| Formula | Symmetry | Case | expt. | Method | Remark | Atomic volume [Å^3/atom] |
|---|---|---|---|---|---|---|
| ordered ZnSe0.5Te0.5 | Amm2 | - | - | MACE-MPA-0 (machine-learned potential) | - | 23.3 |
| Ga4B2N3P3 | P3m1 | under an applied pressure of 6 GPa | - | rev-vdW-DF2 | - | 12.5 |
| Ga2AlPSb2 | P3m1 | - | - | GGA-PBE | - | 27.0 |
| C15 HfCo2 | Fd-3m | - | volume = 13.68 Å³/atom (diffraction) | SevenNet-0 (machine-learned potential) | - | 13.6 |
| Ta3VO10 | Pm | +0.8% biaxial strain in the (001) plane | - | SevenNet-l3i5 (machine-learned potential) | doubtful: the cells may differ in a second way, such as a distortion that only some of them made, so their differences needn't come from the stated change | 13.9 |
| Pb2SnTiO6 | Fm-3m | - | - | MACE-MPA-0 (machine-learned potential) | - | 13.3 |
| NbRu3O8 | Cmmm | - | - | SevenNet-l3i5 (machine-learned potential) | - | 11.2 |
| AuGaAl | F-43m | biaxial ε∥ = +4.5%, (001) plane | - | revPBE | - | 19.9 |
| ordered Sn0.2Si0.8C | R3m | under an applied pressure of 3 GPa | - | GFN1-xTB (tight binding) | - | 11.5 |
| RbVCl3 | P63/mmc | biaxial ε∥ = +0.75%, (0001) plane | unstrained RbVCl3 (P63/mmc): volume = 25.77 Å³/atom (diffraction) | MACE-MPA-0 (machine-learned potential) | - | 27.0 |
| Na2HgGeO4 | Pmm2 | under an applied pressure of 4.5 GPa | - | SevenNet-0+D3(BJ) (machine-learned potential) | - | 11.5 |
| BaCoCu9Si4 | C2/m | - | - | GGA-PBE | - | 14.6 |
| ordered Ge1.5Si1.5N4 | R3 | biaxial ε∥ = -0.5%, (0001) plane | - | MACE-MPA-0 (machine-learned potential) | - | 10.6 |
| ScMoN3 | P4mm | - | - | PET-OMat-S (machine-learned potential) | - | 13.4 |
| anatase TiO2 | I41/amd | biaxial ε∥ = +1%, (001) plane | unstrained TiO2 (I41/amd): volume = 11.36 Å³/atom (diffraction) | r2SCAN meta-GGA | - | 11.5 |
| Ba2CaTeO6 | Fm-3m | under an applied pressure of 6 GPa | - | PET-OMat-S+D3(BJ) (machine-learned potential) | - | 14.3 |